Computed values

According to HSE12s, GaSb3N3As [P3m1] (remark: doubtful: this method may have relaxed the cell to another structure than the given one) has an electron effective mass m* of 0.16 m_0.

According to GAM, trigonal TaTi3C2 [P-3m1] has a V/N of 13 Å^3/atom.

At the SCAN level, rhombohedral SrCO3 [R3m] (+1.5% uniaxial strain along [0001]) shows a V/N of 13 Å^3/atom. Measurements on unstrained SrCO3 (Pnma) find a volume of 12.84 Å³/atom (diffraction).

According to r²SCAN, B19 TiPd (+2.4% biaxial strain in the (100) plane) (remark: without LO-TO splitting) has a highest optical phonon frequency at Γ of 236 cm-1.

At the HSEsol level, In4N2PSb [P3m1] (-1% biaxial strain in the (0001) plane) shows a V/N of 21 Å^3/atom.

According to HSE, Na2GaI3 [Immm] has a theoretical smallest direct gap of 3.304 eV.

At the r²SCAN level, Zn2TiO4 [P-3m1] shows a formation enthalpy of -2.2 eV/atom. Measurements on Zn2TiO4 (alloy, Fd-3m) find a formation enthalpy of -1652 kJ/mol (298.15 K, critical compilation of thermochemical measurements).

According to HSE, tetragonal LiAgIn2S4 [I-4] has a theoretical VBM–CBM gap of 2.4 eV.